First-principles data

crystal	symmetry	case	expt.	method	remark	result
Cr2VSr3O9	P63/mmc, #194	-	-	PBE+U	-	largest on-site spin moment 2.450 μ_B
Ba2SbVO6	P4/mmm	spins alternating (001) planes	-	DFT-PBE	-	largest on-site spin moment 1.333 μ_B; energy difference E − E_FM (reference initialized as FM) -4.42 meV per V atom
V2Cl3Br3	-	2D form, cell parameters taken from Ti2Cl3Br3	-	PBEsol+U	-	largest on-site spin moment 1.988 μ_B
Ag4FeV7O16	Pm, #6	-	-	DFT-r2SCAN	-	largest on-site spin moment 4.090 μ_B
Co2CaBa3O6	Cm, #8	-	-	PBE+U	-	largest on-site spin moment 2.550 μ_B
V2PbTlF9	C2/c, #15	-	-	DFT-r2SCAN	-	largest on-site spin moment 1.890 μ_B
MoMnBa2O6	I4/mmm, #139	-	MoMnBa2O6 (Fm-3m): ordered moment = 3.87 μB (for Mn, in a non-collinear model, at 1.5 K, by neutron diffraction, on a powder)	RPBE	not the ground state	largest on-site spin moment 4.112 μ_B
Y2Mn2O7	Fd-3m	spins ferromagnetic	-	TPSS	-	largest on-site spin moment 2.535 μ_B
VHf2TiO8	P2, #3	-	-	RPBE	-	largest on-site spin moment 0.960 μ_B
VHf2Sb3	Cmcm, #63	-	-	DFT-PBE	-	largest on-site spin moment 0.000 μ_B
CoTaC	Pmma, #51	-	-	DFT-PBE	-	largest on-site spin moment 0.500 μ_B
FeHI	P63/mmc, #194	-	-	DFT-PBE	not the ground state; doubtful	largest on-site spin moment 2.733 μ_B
Cr6Sr4SO16	C2, #5	-	-	PBE+U	-	largest on-site spin moment 2.870 μ_B
MnSb2Se4	C2/m, #12	FM spin arrangement	-	HSE03	-	largest on-site spin moment 4.481 μ_B
V2FeKO6	P4mm, #99	-	-	PBE+U	-	largest on-site spin moment 4.170 μ_B
sodium manganese dioxide (NaMnO2)	P-1, #2	(001)-plane biaxial strain: -2.4%	unstrained NaMnO2 (P-1): ordered moment = 2.92 μB (for Mn, neutron powder diffraction)	DFT-PBEsol	-	largest on-site spin moment 3.003 μ_B; ⟨σ_∥⟩ (tension positive) -6.283 GPa
CrLaSeO6	P-31c, #163	-	-	PBE+U	-	largest on-site spin moment 2.890 μ_B
barium manganate(V) (Ba3Mn2O8)	R-3m, #166	-	-	DFT-r2SCAN	-	largest on-site spin moment 1.678 μ_B
WGd2Ba3O9	Immm, #71	-	-	PBE+U	-	largest on-site spin moment 6.830 μ_B
CsBe3FeF9	P1	-	-	DFT-r2SCAN	-	largest on-site spin moment 3.730 μ_B
VTiPb2S6	Pmm2, #25	(001)-plane biaxial strain: +1.6%	-	DFT-r2SCAN	-	largest on-site spin moment 1.143 μ_B
NiMnP2S6	C2, #5	(001)-plane biaxial strain: -2.4%	-	rev-vdW-DF2	-	largest on-site spin moment 4.005 μ_B; total energy per atom referenced to zero strain 11.40 meV per atom; ⟨σ_∥⟩ (tension positive) -4.038 GPa
KTiHf2O6	Amm2	-	-	revTPSS	-	largest on-site spin moment 0.880 μ_B
V4CaO8	R-3m, #166	-	-	vdW-DF	-	largest on-site spin moment 1.442 μ_B
CdCuV2O7	C2	-	-	AM05	-	largest on-site spin moment 0.571 μ_B
vanadium(III) oxybromide (VOBr)	-	2D form, isotropic in-plane strain of +1.5%	-	DFT-r2SCAN	-	largest on-site spin moment 1.887 μ_B
LiNbO3-type manganese titanate	-	at 8 gigapascals	MnTiO3 (R3c) at ambient pressure: ordered moment = 3.9 μB (for Mn, 2 K, neutron diffraction)	PBE+U	-	largest on-site spin moment 4.045 μ_B
Zn3Ni3FeO8	R-3m, #166	-	-	PBE+U	-	largest on-site spin moment 3.940 μ_B
MnMgSe2	Cm, #8	-	-	DFT-PBE	-	largest on-site spin moment 4.347 μ_B
potassium tetrafluoromanganate(II) (K2MnF4)	I4/mmm, #139	uniaxial ε_[110] = +1.5%, ε_⊥ = 0	unstrained K2MnF4 (tetragonal, I4/mmm): ordered moment = 4.5 μB (for Mn, neutron diffraction)	DFT-PBEsol	-	largest on-site spin moment 4.381 μ_B; total energy per atom referenced to zero strain 0.426 meV per atom; applied uniaxial stress (σ > 0 for tension) 0.970 GPa
GaEu3O	Pm-3m, #221	-	-	DFT-PBE	-	largest on-site spin moment 6.593 μ_B
SnFeBa2O6	P4/mmm, #123	-	-	DFT-PBEsol	-	largest on-site spin moment 2.966 μ_B